[r2SCAN+rVV10] Cs2FeCl5 (P4/mmm, tetragonal): net spin moment = 0.00 Bohr magnetons per atom
[DFT-r2SCAN] CsCuFe2S4 (C2): ΔEf = -0.70 eV/atom
[DFT-r2SCAN] NaBa2TcH6 (Fm-3m, cubic): net spin moment = 0.00 Bohr magnetons per atom
[r2SCAN+U] Y2MnFeO7 (Imma, orthorhombic) (remark: the magnetic order is undecided): largest site-resolved magnetic moment = 3.74 μB, spontaneous magnetization = 0.09 T, magnitude of the spin polarisation of the Fermi-level density of states = 100 %, energy gain of the FM state over the most stable alternative spin configuration = -4.4 meV per magnetic atom
[DFT-r2SCAN] CaMoC2 (P63/mmc, hexagonal): mass density = 5.10 g/cm³, atomisation energy per atom = 5.82 eV/atom, electronic DOS g(EF) = 0.25 per eV per atom
[DFT-PBE] ZrReAl (Cmcm, orthorhombic): volume = 17.3 Å³ per atom
[HSEsol] tetragonal TlSe (I4/mcm): volume = 27.7 Å³ per atom; vs experimental value: volume 28.02 Å³/atom (diffraction)
[r2SCAN+U+rVV10] K2NiCoCl6 (P21/m, monoclinic): mass density = 3.04 g/cm³, energy above the convex hull of competing phases = 0 meV atom⁻¹